{"compound": "MgZrF6 (magnesium hexafluorozirconate)", "space_group": "Fm-3m, No. 225", "system": "vanadium dopant on a Zr site, 1 out of 4", "method": "HSE06", "remark": "doubtful", "computed widest gap near the Fermi level [eV]": 3.475}
{"compound": "zircon-type scandium vanadate", "method": "revPBE0", "computed widest gap near the Fermi level [eV]": 5.026, "computed gap between filled and empty levels [eV]": 5.026, "lab value": "optical gap 3.49 eV (77 K, lowest band of the luminescence excitation spectrum)"}
{"compound": "InGaAlP3", "space_group": "P1, No. 1", "system": "neutral antisite P on the In sublattice (site 1 of 2), 24-atom supercell", "method": "HSE06", "computed widest gap near the Fermi level [eV]": 1.068, "computed gap between filled and empty levels [eV]": 1.068}
{"compound": "Cd6STe5", "space_group": "P3m1, No. 156", "system": "neutral Cd vacancy (site 4 of 6), 36-atom supercell", "method": "HSE06", "computed widest gap near the Fermi level [eV]": 0.729, "computed gap between filled and empty levels [eV]": 0.000, "largest spin moment on one atom [μB]": 0.127}
{"compound": "InTeI", "space_group": "C2/m, No. 12", "system": "Se dopant on an I site, 1 out of 12", "method": "r2SCANh", "remark": "doubtful", "computed widest gap near the Fermi level [eV]": 1.058}
{"compound": "Zr2Sn2PtS10", "space_group": "P-3m1, No. 164", "system": "In dopant on a Zr site, 1 out of 6", "method": "optB88-vdW", "remark": "doubtful", "computed widest gap near the Fermi level [eV]": 0.303}
{"compound": "double perovskite Ba2LuBiO6", "system": "neutral Ba vacancy, 30-atom supercell", "method": "DD-r2SCANH", "remark": "doubtful: the run may have ended in a false, metastable or unconverged electronic or spin state", "computed widest gap near the Fermi level [eV]": 2.726, "computed gap between filled and empty levels [eV]": 0.000, "largest spin moment on one atom [μB]": 0.234}
{"compound": "In2SnTe", "space_group": "I-42d, No. 122", "system": "Ge dopant on a Sn site, 1 out of 8", "method": "PBEsol0", "remark": "doubtful", "computed widest gap near the Fermi level [eV]": 0.657, "computed gap between filled and empty levels [eV]": 0.657}
{"compound": "SrNi2As2O8", "space_group": "R-3, No. 148", "method": "evGW0@r2SCAN", "computed widest gap near the Fermi level [eV]": 4.774, "computed gap between filled and empty levels [eV]": 4.774}
{"compound": "nickel orthosilicate spinel", "system": "Pt dopant on a Ni site, 1 out of 8", "method": "r2SCAN50", "computed widest gap near the Fermi level [eV]": 6.073, "computed gap between filled and empty levels [eV]": 6.073, "net spin moment of the cell [μB]": 14, "largest spin moment on one atom [μB]": 1.825}
{"compound": "chalcopyrite cadmium tin phosphide", "space_group": "I-42d, No. 122", "system": "Si dopant on a Sn site, 1 out of 8", "method": "HSE06", "computed widest gap near the Fermi level [eV]": 1.364, "computed gap between filled and empty levels [eV]": 1.364, "lab value": "undoped CdSnP2 (chalcopyrite, I-42d): band gap 1.17 eV"}
{"compound": "SrPdPt2O6", "space_group": "Cmmm", "method": "HSE06", "computed widest gap near the Fermi level [eV]": 1.599, "computed gap between filled and empty levels [eV]": 1.599}
{"compound": "ZnSiO3 (zinc metasilicate)", "space_group": "Ibam, No. 72", "method": "rev-vdW-DF2", "computed widest gap near the Fermi level [eV]": 3.373, "computed gap between filled and empty levels [eV]": 3.373}
{"compound": "Ga2AlAsSb2", "space_group": "Pm, No. 6", "method": "r2SCAN+rVV10", "computed widest gap near the Fermi level [eV]": 0.374, "computed gap between filled and empty levels [eV]": 0.374}
{"compound": "Li2CdSiO4", "space_group": "Pmn21, No. 31", "system": "Bi dopant on a Si site, 1 out of 4", "method": "mBJ", "computed widest gap near the Fermi level [eV]": 1.801, "computed gap between filled and empty levels [eV]": 1.379}
{"compound": "Hg2NiTeO6", "space_group": "R-3, No. 148", "system": "neutral antisite Te on the Hg sublattice, 40-atom supercell", "method": "HSE06", "remark": "not the ground state; doubtful", "computed widest gap near the Fermi level [eV]": 1.153}
{"compound": "KCrO2 (potassium chromite)", "space_group": "C2/m, No. 12", "system": "Pt dopant on a Cr site, 1 out of 8", "method": "TASK", "computed widest gap near the Fermi level [eV]": 1.340, "computed gap between filled and empty levels [eV]": 1.340}
{"compound": "SnGe3Te4", "space_group": "Pm, No. 6", "method": "DD-RSH-CAM", "computed widest gap near the Fermi level [eV]": 0.449, "computed gap between filled and empty levels [eV]": 0.449}
{"compound": "In3Ga4AlN8", "space_group": "P3m1, No. 156", "system": "neutral Ga vacancy (site 4 of 4), 48-atom supercell", "method": "r2SCAN50", "remark": "doubtful", "computed widest gap near the Fermi level [eV]": 2.428, "computed gap between filled and empty levels [eV]": 2.428}
{"compound": "Cd3HgS4", "space_group": "P1, No. 1", "system": "Br dopant on a S site (site 8 of 8), 1 out of 16", "method": "r2SCAN", "computed widest gap near the Fermi level [eV]": 1.025, "computed gap between filled and empty levels [eV]": 0.000}
{"compound": "In2AlPAs2", "space_group": "I-4m2, No. 119", "system": "Te dopant on an As site, x_Te = 10%", "method": "SCAN", "computed widest gap near the Fermi level [eV]": 0.840, "computed gap between filled and empty levels [eV]": 0.000}
{"compound": "SrPdF5", "space_group": "C2/c, No. 15", "method": "HISS", "remark": "doubtful: a missing or small moment may come from starting with too little spin, or none", "computed widest gap near the Fermi level [eV]": 1.700, "computed gap between filled and empty levels [eV]": 0.000}
{"compound": "CdIn2S2Se2", "space_group": "C2", "system": "Pb substituting for In (site 1 of 2), 1 in 10", "method": "HSE06", "computed widest gap near the Fermi level [eV]": 0.685, "computed gap between filled and empty levels [eV]": 0.589, "net spin moment of the cell [μB]": 1, "largest spin moment on one atom [μB]": 0.180, "lab value": "undoped CdIn2S2Se2 (phase not stated): band gap 1.95 eV (298 K)"}
{"compound": "Pb2CdTe3", "space_group": "P-3m1, No. 164", "system": "neutral Te vacancy (next to 3 Cd and 3 Pb), 24-atom supercell", "method": "HSE06", "computed widest gap near the Fermi level [eV]": 0.625, "computed gap between filled and empty levels [eV]": 0.066, "net spin moment of the cell [μB]": 0.000, "largest spin moment on one atom [μB]": 0.000}
{"compound": "InSnTe", "system": "Ga dopant on a Sn site in a sheet, 1 out of 8", "method": "HSE12", "computed widest gap near the Fermi level [eV]": 0.785, "computed gap between filled and empty levels [eV]": 0.000}
{"compound": "LiSr2AgO4", "space_group": "P4/mmm", "method": "HSE06", "computed widest gap near the Fermi level [eV]": 2.159, "computed gap between filled and empty levels [eV]": 2.159}
{"compound": "chalcopyrite copper indium telluride", "system": "Tl dopant on an In site, 1 out of 10", "method": "DD-PBE0", "computed widest gap near the Fermi level [eV]": 0.537, "computed gap between filled and empty levels [eV]": 0.537, "lab value": "undoped CuInTe2 (chalcopyrite, I-42d): band gap 0.95 eV (298 K)"}
{"compound": "GeRhTe3", "system": "two-dimensional (2D) nanosheet", "method": "HSE06", "computed widest gap near the Fermi level [eV]": 1.118, "computed gap between filled and empty levels [eV]": 1.118}
{"compound": "FrNbOBr4", "space_group": "C2, No. 5", "system": "N dopant on an O site, 1 out of 5", "method": "HSE06", "remark": "doubtful: it relaxed to a cell whose proportions differ from the given one's by over 8%", "computed widest gap near the Fermi level [eV]": 1.607, "computed gap between filled and empty levels [eV]": 1.384, "net spin moment of the cell [μB]": 1, "largest spin moment on one atom [μB]": 0.517}
{"compound": "ZrGe2Si3N8", "space_group": "Imm2", "method": "AM05", "computed widest gap near the Fermi level [eV]": 1.920, "computed gap between filled and empty levels [eV]": 1.920}
{"compound": "Mg3Zn5S5Te3", "space_group": "P3m1, No. 156", "system": "neutral Zn vacancy (site 3 of 5), 48-atom supercell", "method": "HSE06", "remark": "doubtful: the moment doesn't fit the electron count, so bands are partly filled on this k-mesh", "computed widest gap near the Fermi level [eV]": 1.805, "computed gap between filled and empty levels [eV]": 0.000, "net spin moment of the cell [μB]": 1, "largest spin moment on one atom [μB]": 0.212}
{"compound": "Ba2LaRuO6", "space_group": "P-1, No. 2", "system": "Sr dopant on a Ba site, 1 out of 6", "method": "M11", "remark": "not the ground state", "computed widest gap near the Fermi level [eV]": 8.094, "computed gap between filled and empty levels [eV]": 8.094, "net spin moment of the cell [μB]": 9, "largest spin moment on one atom [μB]": 2.510}